Simulation summary

ordered Sr₀.₇₅Ca₀.₂₅S [Cmmm] / vdW-DF-C09 / atomic volume: 26 A^3/atom
A15 AuV₃ [Pm-3n], -2.4% biaxial strain in the (001) plane / MACE-MPA-0 (machine-learned potential) / atomic volume: 14 A^3/atom [experiment: unstrained AuV3 (Pm-3m): volume = 15.57 Å³/atom (diffraction)]
B2 GaCo / BLYP / atomic volume: 13 A^3/atom [experiment: volume = 11.92 Å³/atom (diffraction)]
Bi₂O₂Te [I4/mmm] / r²SCAN / atomic volume: 20 A^3/atom
yttrium copper telluride Y₂CuTe [R3m] / PET-OMat-S (machine-learned potential) / atomic volume: 27 A^3/atom
Hf-Cu-Ga-Al compound HfCuGaAl [Pmmm] / PET-MAD-S 1.6 (machine-learned potential) / atomic volume: 16 A^3/atom
Mg3Au3Ge [R-3m] / optB86b-vdW / atomic volume: 20 A^3/atom
Ru4PdSi5 [P4/mmm] / GGA-PBEsol / atomic volume: 13 A^3/atom
Au-Ag compound Au₃Ag₄ [Immm], +1.2% uniaxial strain along [010] / GGA-PBEsol / atomic volume: 17 A^3/atom
cadmium hafnium tin oxide Cd₂HfSnO₆ [R3], +1.5% biaxial strain in the (0001) plane / TM / atomic volume: 13 A^3/atom
Pt2CoAl3 [P4/mmm], +1.5% uniaxial strain along [110] / PET-OMAD-S (machine-learned potential) / atomic volume: 13 A^3/atom
Zr2Ti3VO2 [Imm2], -2.4% uniaxial strain along [010] / GGA-PBEsol / atomic volume: 14 A^3/atom
In-Mg-Bi compound InMgBi [F-43m], at 3 GPa / HSE / atomic volume: 29 A^3/atom
lithium calcium bismuth oxide LiCa₂BiO [P4/mmm] / MACE-MPA-0 (machine-learned potential) / atomic volume: 21 A^3/atom
Zn-La-Ag compound ZnLaAg₂ [R-3m] / DFT-LDA / atomic volume: 21 A^3/atom
ordered Mg₀.₅Zn₀.₅Se [R3m] / GAM / atomic volume: 26 A^3/atom
vanadium ruthenium cobalt silicide VRuCoSi₃ [R3m] / HSE / atomic volume: 14 A^3/atom
lithium mercury aluminum selenide LiHg₂AlSe₄ [I-4] / OFR2 / atomic volume: 25 A^3/atom
In₇PAs₆ [R3m] / r²SCAN / atomic volume: 28 A^3/atom
zirconium titanium niobium nitride Zr₄TiNbN₆ [P3m1] / r²SCAN / atomic volume: 11 A^3/atom
Ga4Si3GeTe4 [Cm] / r²SCAN+rVV10 / atomic volume: 27 A^3/atom
CuAl2-type CuIn₂ / HSE / atomic volume: 20 A^3/atom
rock-salt PbSe [Fm-3m] / HSE / atomic volume: 29 A^3/atom [experiment: volume = 28.67 Å³/atom (298 K, diffraction)]
Zn-Hg-Al compound ZnHgAl [P4/nmm] / PET-OMAD-S (machine-learned potential) / atomic volume: 18 A^3/atom
BaMgAl [I4/mmm], -1% uniaxial strain along [110] / r²SCAN+SOC / atomic volume: 32 A^3/atom
La-Mg-Al compound LaMg₆Al₂ [P4/mmm] / vdW-DF-cx / atomic volume: 24 A^3/atom
Hf-Mo-Zn compound HfMoZn₄ [F-43m] / revTPSS / atomic volume: 14 A^3/atom
Al₂B₃N₅ [I-4m2], at 2 GPa / r²SCAN+D3(BJ) / atomic volume: 7 A^3/atom
ordered Ba₀.₅Sr₀.₅CO₃ [Pm] / MACE-MPA-0 (machine-learned potential) / atomic volume: 15 A^3/atom
HgCu₂GeS₂Te₂ [C2] / vdW-DF2 / atomic volume: 28 A^3/atom
calcium chromium fluoride CaCrF₆ [R-3] / GGA-PBEsol (remark: doubtful) / atomic volume: 16 A^3/atom [experiment: volume = 14.54 Å³/atom (diffraction)]
titanium niobium aluminum carbide TiNbAlC [P-6m2] / r²SCAN / atomic volume: 14 A^3/atom